First-principles data

| Compound | Space group | Method | Remark | Atomic volume [Å³/atom] | experimental value |
|---|---|---|---|---|---|
| cubic indium sesquioxide | - | B3LYP | - | 13.4 | volume = 12.94 Å³/atom (diffraction) |
| EuOs4Sb12 | #204 | PBE | - | 24.7 | - |
| Cu3Au-type PtCu3 | - | RPBE | - | 13.3 | - |
| CsBi3Se5 | Pnma | vdW-DF2 | - | 36.5 | volume = 32.86 Å³/atom (293 K, diffraction) |
| claudetite I (diarsenic trioxide) | - | r²SCAN | - | 16.3 | volume = 15.30 Å³/atom (diffraction) |
| B20 PtAl | #198 | PBE | - | 14.8 | - |
| epsilon-iron monosilicide | - | revPBE+D3 | - | 10.5 | - |
| body-centered cubic silver(I) phosphate | - | r²SCAN | - | 13.6 | volume = 13.68 Å³/atom (diffraction) |
| Sc2Co | I4/mcm | AM05 | - | 17.9 | volume = 19.04 Å³/atom (diffraction) |
| YCd4O(BO3)3 | #8 | PBE0 | - | 11.9 | volume = 11.94 Å³/atom (293 K, diffraction) |
| niobium metal (Nb) | - | PBE0 | - | 18.0 | volume = 18.56 Å³/atom (diffraction) |
| MnNi | #123 | rVV10 | - | 11.7 | volume = 11.89 Å³/atom (diffraction) |
| BeI2 | I41/acd | r2SCAN-L | - | 35.3 | volume = 33.01 Å³/atom (diffraction) |
| NaYbP2S6 | P-1 | optB86b-vdW | - | 21.7 | - |
| antimony telluroiodide (SbTeI) | #12 | r2SCAN+D4 | - | 36.3 | volume = 34.63 Å³/atom (diffraction) |
| galena (PbS) | Fm-3m | HSE06 | - | 26.5 | volume = 25.98 Å³/atom (200 K, diffraction) |
| α-manganese monosulfide | - | HSE06+D3 | D3 may have made this false | 16.7 | volume = 17.82 Å³/atom (diffraction) |
| rhombohedral Sb2Te3 | R-3m | revPBE | it relaxed far from the starting structure | 46.0 | volume = 31.24 Å³/atom (diffraction) |
| BaAl4Se7 | #7 | MS2 | - | 26.7 | volume = 25.32 Å³/atom (93 K, diffraction) |
| cubic Laves phase LuAl2 | Fd-3m | revPBE+D3 | - | 18.4 | - |
| NaCaB5O6(OH)6·5H2O | #2 | r2SCANh | - | 8.3 | volume = 8.61 Å³/atom (diffraction) |
| lead metasilicate (PbSiO3) | #13 | PBE | - | 15.8 | volume = 14.79 Å³/atom (diffraction) |
| Tl2Cu2SnS4 | #72 | BEEF-vdW | - | 24.5 | volume = 22.58 Å³/atom (175 K, diffraction) |
| Ba4Ru3O10 | #64 | RPBE | - | 15.6 | - |
| iron(II) aluminate (FeAl2O4) | #227 | r2SCAN+D3 | D3 may have made this false | 9.5 | volume = 9.69 Å³/atom (diffraction) |
| wurtz-stannite AgCd2GaS4 | - | PBE+D3 | - | 23.2 | volume = 23.30 Å³/atom (293 K, diffraction) |
| chalcopyrite copper indium diselenide | #122 | r2SCANh | - | 24.5 | volume = 24.29 Å³/atom (diffraction) |
| rhombohedral nickel subsulphide | - | PBE+D3 | D3 may have made this false | 13.0 | volume = 13.60 Å³/atom (diffraction) |
| Tl-2212 (Tl2212) | - | PBE+D3 | - | 14.8 | volume = 14.52 Å³/atom (diffraction) |
| Li2In2SiSe6 | #9 | r²SCAN | - | 25.8 | volume = 25.07 Å³/atom (296 K, diffraction) |
| Sc5Si3 | #193 | HSE06 | - | 19.5 | - |
| monoclinic copper germanium sulfide | - | LAK | - | 19.3 | - |